| crystal | symmetry | case | method | remark | result | lab value |
|---|---|---|---|---|---|---|
| Hf4C3O | R-3m | - | r2SCAN | - | near-Fermi-level density of states (DOS, window half-width ≈ 0.2 eV) 0.272 states/eV per atom | - |
| Ga2AlN2P | P3m1 | - | PET-OMat-S (machine-learned potential) | - | elastic constant C44 65.18 GPa; Voigt-Reuss-Hill Poisson ratio ν_VRH 0.263; estimated Vickers hardness (empirical correlation) 10.45 GPa; longitudinal sound velocity v_l (polycrystalline) 6.965 km s⁻¹; aggregate shear-wave velocity V_S 3.953 km s⁻¹; θ_D from elastic constants 541.8 K | - |
| 4H-SnS2 | P63mc | +2% uniaxial strain along [11-20], other dimensions held | HSE06+D3 | - | strong-absorption onset (α = 10 μm⁻¹) 3.629 eV; R(589 nm) 20.38 %; RI at 589 nm 2.646; 589 nm extinction coefficient 0.000; RI at 193 nm 2.789; 193 nm extinction coefficient 1.977 | unstrained SnS2 (CdI2 type, P-3m1): refractive index = 2.72 (single crystal, at 2100 nm, in the basal plane, 300 K, reflectivity) |
| C2Cl6Br5SeTa | Cmc2_1 | - | r2SCAN+D3(BJ) | - | theoretical density 3.329 g/cm3; average nearest-neighbour interatomic distance 2.050 Å; lattice parameter a 10.66 Å; b 18.33 Å; lattice parameter c 9.148 Å; average distance from the Cl site to its first coordination shell 1.771 Å | - |
| YAu2Al2 | I4/mmm | - | HSE06 | - | lowest zone-center optical phonon frequency (negative if imaginary) 69.74 cm^-1 | - |
| Cu4BeZnGe2Se6Te2 | Pm | -0.8% isotropic strain within the (001) plane | PET-OMat-S (machine-learned potential) | - | energy difference ΔE with respect to the unstrained lattice 1.120 meV per atom; ⟨σ_∥⟩ (tension positive) -0.968 GPa | - |
| Ti2Si2WC5 | P3m1 | - | PBEsol | - | volume per atom 11.9 Å³/atom | - |
| WO2 | R3m | - | r2SCAN+D3(BJ) | doubtful: two programs disagree under rev-vdW-DF2 | lattice parameter c 14.93 Å | - |
| NbWCoCu | Pmm2 | - | LDA | - | near-Fermi-level density of states (DOS, window half-width ≈ 0.2 eV) 0.708 states/eV per atom; ⟨v_F⟩ 3.564 10⁵ m/s | - |
| Cu2ZnSiS4 | Pc | -3% isotropic strain within the (001) plane | r2SCAN | - | volume per atom 17.4 Å³/atom | unstrained Cu2ZnSiS4 (Pmn21): volume = 18.26 Å³/atom (296 K, diffraction) |
| TaW2Ti4Cu2 | C2/m | - | EAM (force field) | doubtful: it relaxed to a cell whose proportions differ from the given one's by over 8%; without LO-TO splitting | highest Γ-point phonon frequency 312 cm^-1 | - |
| Fe3CoPtNi7 | Pmmm | -0.5% isotropic strain within the (001) plane | HSE12s | - | calculated E_gap 0.00 eV | - |
| Cu2InAlSe4 | Aem2 | - | PET-OMat-S (machine-learned potential) | - | volume per atom 23.8 Å³/atom | - |
| CoPd2PtGe8 | C2 | - | PBEsol | - | volume per atom 16.3 Å³/atom | - |
| HfMnGaC | P-6m2 | - | PBEsol | - | near-Fermi-level density of states (DOS, window half-width ≈ 0.2 eV) 0.589 states/eV per atom; spin polarisation of the electronic states near the Fermi level -22.72 %; largest on-site spin moment 1.371 Bohr magnetons; spin-orbit-induced magnetic anisotropy energy (positive for an easy axis) -0.128 meV per atom; magnetocrystalline anisotropy energy per unit volume (positive values favor an easy axis) -1.554 MJ/m³; M_orb for the most magnetic atomic species 0.007 Bohr magnetons | - |
| FeBiO4 | I4_1md | - | r2SCAN | - | lattice parameter a 6.873 Å; lattice parameter c 6.254 Å; theoretical density 7.394 g/cm3; average nearest-neighbour interatomic distance 1.909 Å | - |
| orthorhombic MgSiN2 | Pna21 | - | HSE06 | - | calculated E_gap 5.59 eV | band gap = 5.6 eV (X-ray emission and absorption) |
| Ga2CS | I-42d | on the lattice of Al2CS | MS2 | - | conduction-band effective mass 0.34 m_0 | - |
| VPO5 | P42/mbc | - | PBEsol | - | calculated direct gap E_g,dir 1.814 eV | - |
| ScAg5 | C2/m | -1% biaxial strain in the (010) plane | HSEsol | - | volume per atom 17.4 Å³/atom | - |
| double perovskite Sr2AlTaO6 | - | - | PBEsol | doubtful | hole eff. mass (directional harmonic avg.) 1.111 m_0 | - |
| Mg2TaN3 | C2/c | uniaxially strained by -0.75% along [010] | HSE06 | - | conduction-band effective mass 0.57 m_0 | - |
| PbSnS2 | Amm2 | - | HSE06 | doubtful: it includes the strain energy of another functional's geometry | formation enthalpy -0.46 eV/atom | - |
| RuIr2Co | Pmmm | magnetic configuration: parallel | LDA | doubtful | volume per atom 12.7 Å³/atom | - |